Calculated properties

1. MgTi$_{0.5}$Ge$_{0.5}$O$_3$ (#148), random-alloy phase: hybrid DFT (HSE06) theoretical E$_g$ 5.30 eV
2. LaTi$_{0.75}$Y$_{0.25}$O$_3$ (#62), random-alloy phase: hybrid DFT (HSE06) theoretical E$_g$ 2.03 eV
3. InP$_{0.933}$N$_{0.067}$ (#186), random-alloy phase: hybrid DFT (HSE06) theoretical E$_g$ 1.04 eV
4. Ba$_{0.214}$Sr$_{1.786}$In$_2$O$_5$ (#46), random-alloy phase: hybrid DFT (HSE06) theoretical E$_g$ 2.30 eV
5. MgTe$_{0.378}$Se$_{0.622}$ (#216), random-alloy phase: hybrid DFT (HSE06) theoretical E$_g$ 2.99 eV
6. Y2Mo1.5Ti0.5O7 (Fd-3m), random alloy: hybrid DFT (HSE06) (remark: The cell didn't keep the structure that is given, since the atoms of one kind of site moved 0.10 Å together, so its values are those of a distorted form) theoretical E$_g$ 1.23 eV
7. AgAl$_{0.733}$Sc$_{0.267}$O$_2$ (#166), random-alloy phase: hybrid DFT (HSE06) theoretical E$_g$ 2.93 eV
8. LaPS$_4$ (#142): r2SCAN+rVV10 theoretical E$_g$ 2.85 eV
9. In0.367Al0.633N (P63mc), random alloy: hybrid DFT (HSE06) theoretical E$_g$ 3.00 eV
10. LaTi$_{0.75}$Ga$_{0.25}$O$_3$ (#62), random-alloy phase: hybrid DFT (HSE06) theoretical E$_g$ 2.06 eV
11. Y$_2$OCl$_3$ (#12): r2SCAN+rVV10 theoretical E$_g$ 1.37 eV
12. Cd0.5Zn0.5Se (P63mc), random alloy: hybrid DFT (HSE06) theoretical E$_g$ 1.95 eV; vs observed: undoped Cd0.5Zn0.5Se (alloy, F-43m): band gap 2.1 eV (experimental value quoted from Adachi's 2009 compilation)
13. Cd0.5Zn0.5GeAs2 (I-42d), random alloy: hybrid DFT (HSE06) theoretical E$_g$ 0.77 eV
14. Hf$_{0.625}$V$_{0.375}$O$_2$ (#14), random-alloy phase: hybrid DFT (HSE06) theoretical E$_g$ 2.41 eV
15. CaAlO(BO$_3$) (#37): DFT (r2SCAN) theoretical E$_g$ 5.46 eV
16. half-Heusler MnNiSb: DFT (r2SCAN) theoretical E$_g$ 0.00 eV; vs observed: band gap 0 eV (C1_b half-Heusler, metallic, no gap)
17. Lu$_{0.75}$Y$_{0.25}$VO$_3$ (#62), random-alloy phase: hybrid DFT (HSE06) theoretical E$_g$ 2.45 eV
18. Ga$_{0.867}$Ru$_{0.133}$As (#216), random-alloy phase: hybrid DFT (HSE06) theoretical E$_g$ 0.49 eV
19. Hg0.109Mg0.891S (F-43m), random alloy: hybrid DFT (HSE06) theoretical E$_g$ 3.48 eV
20. In$_{0.117}$Ga$_{0.883}$N (#186), random-alloy phase: hybrid DFT (HSE06) theoretical E$_g$ 2.76 eV
21. LaTi$_{0.5}$Co$_{0.5}$O$_3$ (#62), random-alloy phase: hybrid DFT (HSE06) theoretical E$_g$ 2.70 eV
22. 2H-molybdenum diselenide (#194): r2SCAN+rVV10 theoretical E$_g$ 0.98 eV; vs observed: band gap 1.1 eV (2H, bulk, indirect)
23. indium(III) selenide (#12): r2SCAN+rVV10 theoretical E$_g$ 0.48 eV; vs observed: In2Se3 (phase not stated): band gap 1.25 eV (298 K)
24. Sc2Ge0.5Si1.5O7 (C2/m), random alloy: hybrid DFT (HSE06) theoretical E$_g$ 6.41 eV